Benchmark for RbGeSbO5 (Pna21)

### Volume
| source | value | notes |
|---|---|---|
| r2SCAN | 15.27 Å³/atom | calculated |
| expt. | 15.07 Å³/atom | diffraction |